Calculated properties

Q: What does HSE06 give for BiSb3O6 in Pc?
A: The calculated bandgap is 3.18 eV.

Q: What does vdW-DF3-opt1 give for ordered In0.5Al0.5P0.75Sb0.25 in Amm2, orthorhombic?
A: The calculated bandgap is 0.49 eV.

Q: What does mBEEF give for ordered HgSe0.6Te0.4 in R3m, rhombohedral?
A: The calculated bandgap is 0.00 eV.

Task: estimate the HSE06 result for MgGeS3 in R-3, rhombohedral.
Answer: calculated bandgap 1.86 eV

Task: estimate the HSE06 result for Cs3Bi2Br9 in P-3m1 (+3% biaxial strain in the (0001) plane).
Answer: calculated bandgap 3.30 eV
Measurements on unstrained Cs3Bi2Br9 (layered vacancy-ordered triple perovskite, P-3m1) find an optical gap of 2.58 eV (powder, 300 K, diffuse reflectance).

Task: estimate the rVV10 result for AsP3 in P1, triclinic.
Answer: calculated bandgap 0.00 eV

Task: estimate the PBEsol+SOC result for Hf2GaC in R-3m, rhombohedral.
Answer: calculated bandgap 0.00 eV

Task: estimate the HSE06 result for AgCuHgGeSe4 in I-4 (+1% biaxial strain in the (100) plane, other dimensions held).
Answer: calculated bandgap 0.37 eV

Task: estimate the HSE06 result for Pb5ZnSe2Te4 in P3m1, trigonal.
Answer: calculated bandgap 0.99 eV

Task: estimate the PBEsol+DMFT result for Ti2FeH2 in I4/mmm.
Answer: calculated bandgap 0.00 eV

Q: What does HSE06 give for KNCO in R3m, rhombohedral?
A: The calculated bandgap is 5.79 eV.

Q: What does HSE03 give for Sc3Pd2Ni in P4/mmm?
A: The calculated bandgap is 0.00 eV.